Computed values

cadmium mercury fluoride (Cd2HgF6) in Immm, (100)-oriented surface, film 5.8 angstroms in thickness
functional: PBE+D3
remark: doubtful: it includes the strain energy of another functional's geometry
E_surf: 0.9 J m-2

BaNi2PAs in I4mm
functional: DFT (PBEsol)
E_form: -0.8 eV/atom

CdCl2-type CoCl2 in R-3m, sheet, 2 layers
functional: rev-vdW-DF2
remark: doubtful: the gap is so narrow that the bands may be crossed or inverted
theoretical bandgap: 0.1 eV
observed: CoCl2 (R-3m): band gap 3.9 eV (film, 1 layer, scanning tunnelling spectroscopy at low temperature)

VW in Cmmm, (010) surface, 11.0 Å film
functional: DFT (PBE)
electronic density of states near the Fermi level (within about 0.2 eV): 0.870 states/eV per atom

ordered GeS0.25Se0.5Te0.25 in Pm, point defect Sb_Se (site 1 of 2), 1 out of 8
functional: DFT-LDA
remark: doubtful: it includes the strain energy of another functional's geometry
ΔE_sub: 1.4 eV

β-germanium(IV) nitride
functional: DFT-LDA
unit-cell parameter a: 8.029 Å
lattice constant c: 3.073 Å
volumetric mass density: 5.302 g cm⁻³
mean nearest-neighbour (NN) spacing: 1.831 Å
shortest interatomic contact: 1.829 Å
observed: a = 8.032, c = 3.078 Å (β); Ge3N4 (phase not stated): density 5.25 g/cm³ (300 K)

Cs2SnBr2I4 in Imm2
functional: SevenNet-0+D3(BJ) (machine-learned potential)
volume: 41 Å3/atom

Ta3CN2 in Imm2
functional: PET-OMAD-S (machine-learned potential)
E_form: -1.0 eV/atom

niobium molybdenum sulfide (NbMoS3) in P21/m
functional: r2SCAN meta-GGA
E_form: -1.1 eV/atom

rhenium boride (Re7B3) in P63mc, neutral point defect O_i, cell size N_atoms = 40
functional: DFT (PBE)
electronic density of states near the Fermi level (within about 0.4 eV): 0.511 states/eV per atom

In2GaP3 in Imm2, neutral In-on-Ga antisite, 30-atom cell
functional: optB88-vdW
theoretical width of the largest electronic gap close to EF: 0.741 eV
theoretical HOMO-LUMO energy gap ΔEHL: 0.741 eV

CsCl-type ScAg, (110)-oriented surface, film 9.6 angstroms in thickness
functional: DFT (PBEsol)
E_surf: 1.3 J m-2

Si4CGe3 in Amm2, point defect S_C, 1 out of 4
functional: DFT (PBEsol)
electronic density of states near the Fermi level (within about 0.4 eV): 0.117 states/eV per atom

Y3SiF5 in P-62m, neutral point defect V_F (3-fold site), supercell size: 27 atoms, reference: pure elements
functional: DFT (PBEsol)
E_form: 6.3 eV

Ga3Al2Sb5 in R3m, (11-20) surface, 8.8 Å film
functional: r2SCAN meta-GGA
remark: doubtful: it includes the strain energy of another functional's geometry
E_surf: 0.6 J m-2

Au3Cd2 in C2/m, (001) surface, 4.7 Å film
functional: PBEsol+D3(BJ)
vacuum work function: 4.3 eV

B3Al2As5 in C2, (100)-oriented surface, film 4.1 angstroms in thickness
functional: HSE06@PBE
electron affinity χ: 4.0 eV

barium zirconium ruthenium oxide (Ba2ZrRuO6) in Fm-3m
functional: revPBE
magnetization M: 0.2 μB/atom

Li2O in Fm-3m, neutral O vacancy, 48-atom cell, Li-rich
functional: SevenNet-l3i5+D3(BJ) (machine-learned potential)
E_form: 1.7 eV

orthorhombic GeS in Pnma, sheet, 4 layers
functional: HSE06@PBE
theoretical bandgap: 1.9 eV
observed: GeS (Pnma): band gap 1.6 eV (nanostructure, 60 layers, absorption edge)

Rb4Pd3Ni3S8 in C2, Al substituting for Ni (site 3 of 3), 1 in 6
functional: r2SCAN meta-GGA
unit-cell parameter a: 5.884 Å
b: 27.55 Å
lattice constant c: 6.021 Å
average of the 4 shortest interatomic distances from the doping site: 2.292 Å
relative change in mean atomic volume: 1.171 %

tantalum niobium oxide (TaNbO5) in P21/m, (010)-oriented surface, film 5.7 angstroms in thickness
functional: PET-OMAD-S (machine-learned potential)
E_surf: 0.7 J m-2

Lu4ScGaAl2O12 in R3
functional: DFT (PBEsol)
elastic constant C33: 238.0 GPa
elastic constant C44: 79.39 GPa
highest Γ-point phonon frequency of the simulation cell: 665.6 cm⁻¹

w-boron nitride in P63mc, (10-10)-oriented surface, film 6.6 angstroms in thickness
functional: DFT (PBE)
E_surf: -0.6 J m-2